NaLuTi2O6 (space group Amm2) (at 7.5 GPa) was studied in AM05, where its calculated smallest direct gap equals 2.941 eV.
Within HSEsol, Al1 Ga2 O6 Sc1 (space group R3) (+1.5% biaxial strain in the (0001) plane) is found to have a calculated smallest direct gap of 5.053 eV.
CdI2-type hafnium disulfide was studied in GW (G0W0@LDA) (remark: doubtful: differences from other cells or methods may come from unequal k-meshes, smearings or other settings), where its calculated smallest direct gap equals 2.824 eV.
Within PBE0@PBE, Ge1 O2 Zn1 (space group R-3m) is found to have a calculated smallest direct gap of 2.256 eV.
Within PBE0, Ge1 P2 Pb1 (space group P3m1) (-3.6% biaxial strain in the (0001) plane, other dimensions held) (remark: doubtful: the step to a band edge, which was taken from another method's bands, may not hold here) is found to have a calculated smallest direct gap of 2.045 eV.
Within mBJ, Nb1 O6 Pb2 Sc1 (space group Pmm2) (+1.5% uniaxial strain along [010]) is found to have a calculated smallest direct gap of 2.931 eV. Measurements on unstrained Nb1 O6 Pb2 Sc1 (alloy, Pm-3m) find a band gap of 3.2 eV (optical absorption edge).
Within LDA, zirconium silicate (space group Cmmm) (at 3 GPa) is found to have a calculated smallest direct gap of 1.434 eV.
Al2 Ga1 In9 Se9 Te3 (space group P31m) was studied in B3LYP, where its calculated smallest direct gap equals 1.550 eV.
titanium dioxide (space group Fm-3m) (on the lattice of HfO2) was studied in GGA-PBE, where its calculated smallest direct gap equals 1.460 eV. Experiment gives unstrained TiO2 (anatase, I41/amd) a smallest direct gap of 3.98 eV (experiment quoted from earlier work).
Within HSE06, a sheet of BAs is found to have a calculated smallest direct gap of 1.158 eV.
Within HSE06@PBE, CdZnS2 (space group P-4m2) (+1.5% biaxial strain in the (001) plane) is found to have a calculated smallest direct gap of 2.516 eV.
C1 Ge2 O2 (space group I-4m2) (-2.4% biaxial strain in the (001) plane) was studied in HSE06@PBE, where its calculated smallest direct gap equals 2.879 eV.